Simulation summary

compound & space group & case & theory & remark & magnetic moment [μB per atom] & experimental value \\
\hline
manganese hexafluorotitanate & Fm-3m & +2% axial strain along [111] at fixed cross-section & DD-RSH-CAM & - & 0.62 & - \\
Zr3FeZn2 & P4/mmm & - & DFT-PBEsol & - & 0.08 & - \\
Ba$_2$CeRuO$_6$ & Fm-3m & - & rev-vdW-DF2+SOC & - & 0.20 & - \\
Fe$_7$Ga & I4/mmm & - & DFT-HSE06 & - & 2.52 & - \\
CoPt & Pmma & - & r2SCAN+rVV10 & not the ground state & 0.00 & CoPt (tetragonal, P4/mmm): saturation moment per atom = 1.18 μB \\
terbium oxysulfide & P-3m1 & - & HISS & - & 2.40 & - \\
ZnCu$_3$O$_4$ & Pmm2 & - & DFT-r2SCAN & - & 0.29 & - \\
VNi$_3$ & I4/mmm & in the TaNi$_3$ lattice & DFT-PBEsol & - & 0.00 & - \\
Co$_2$PdPt$_5$ & I4/mmm & +2.4% axial strain along [001] at fixed cross-section & DFT-PBEsol & - & 0.73 & - \\
cubic tetranickel nitride & - & biaxially strained by +1.2% in the (001) plane & DFT (LDA) & - & 0.30 & - \\
FeSi-type manganese monosilicide & - & biaxially strained by +0.75% in the (001) plane & DFT (LDA) & - & 0.54 & unstrained MnSi (cubic B20, P213): saturation moment per atom = 0.2 μB (single crystal, SQUID magnetometry) \\
Fe$_2$PtPd & P4/mmm & biaxially strained by +0.8% in the (001) plane & BLYP+SOC & - & 1.62 & - \\
Y$_2$Co$_2$Cu & Immm & - & AM05 & - & 0.06 & - \\
HgMn$_3$STe$_3$ & Amm2 & in the HgZn$_3$STe$_3$ lattice & HSEsol & - & 1.87 & - \\
wolframite-type NiMoO4 & P2/c & -2% biaxial strain in the (010) plane & DFT-HSE06 & not the ground state & 0.33 & - \\
MnNiPdSe$_6$ & P312 & - & DFT-PBEsol & not the ground state & 0.32 & - \\
Mn$_3$Rh & Pm-3m & biaxially strained by +2.25% in the (001) plane & AM05 & - & 0.00 & - \\
Cu2MnSiSe4 & I-42m & -0.8% biaxial strain in the (001) plane & r2SCAN+rVV10 & - & 0.62 & - \\
triclinic RuLaSr$_{2}$O$_{6}$ & P-1, no. 2 & - & B3PW91 & not the ground state & 0.30 & - \\
CaMnCr$_4$Se$_8$ & F-43m & under uniaxial strain of -1% in the [111] direction & DFT-PBEsol & - & 1.21 & - \\
rhombohedral La$_2$MnNiO$_6$ & - & - & rVV10 & - & 0.50 & La2MnNiO6 (P21/c): saturation moment per atom = 0.424 μB (polycrystal, magnetisation at 5 K and 5 T) \\
HfVTi$_2$S$_8$ & P3m1 & in the HfZrTi$_2$S$_8$ lattice & DFT-r2SCAN & - & 0.08 & - \\
VInSbF$_6$ & P3 & biaxially strained by -1% in the (0001) plane & DFT (LDA) & - & 0.33 & - \\
MnFe$_2$Al$_3$ & Cmmm & in the MnFe$_2$Ga$_3$ lattice & DFT (LDA) & - & 0.00 & - \\
manganese monogermanide & P6/mmm & in the MnSn lattice & optB88-vdW+SOC & - & 1.16 & unstrained MnGe (B20, P213): saturation moment per atom = 0.95 μB (in a saturating field, 5 K, approximate; field-induced technical saturation above about 13 T, helimagnet, magnetization curves) \\
Ba$_2$V$_3$O$_9$ & P2$_1$ & +1% (001) biaxial strain, out-of-plane dimension fixed & r2SCAN+rVV10 & - & 0.07 & - \\
double perovskite Ba$_2$ErSbO$_6$ & - & - & DFT-HSE06 & - & 0.30 & - \\
Sr$_2$Fe$_2$OS$_2$Cl$_2$ & I4/mmm & +2% axial strain along [001] at fixed cross-section & v2-sregTM & - & 0.89 & - \\
manganese tungstate & P-1 & - & PBEsol+SOC & not the ground state & 0.83 & - \\
Ca$_2$VO$_3$ & Immm & under uniaxial strain of -0.8% in the [010] direction & DFT-r2SCAN & - & 0.00 & - \\
iron(II) oxide & Cmcm & - & DFT (LDA) & - & 0.00 & - \\
LaCoP & I41md & on the lattice of LaRhP & r2SCAN+rVV10 & - & 0.34 & - \\